Benchmark for MnN2O6 (Pa-3)

Lattice constant a: calculated: GGA-PBEsol 7.642 Å | measured: 7.527 Å (diffraction)
Volume: calculated: HSE06+D3 12.45 Å³/atom; SevenNet-l3i5 (machine-learned potential) 13.27 Å³/atom; r2SCAN+U 12.5 Å³/atom; r2SCAN+rVV10 12.08 Å³/atom; PET-OMat-S (machine-learned potential) 13.3 Å³/atom; GGA-PBEsol 12.38 Å³/atom; r²SCAN 12.45 Å³/atom | measured: 11.85 Å³/atom (diffraction)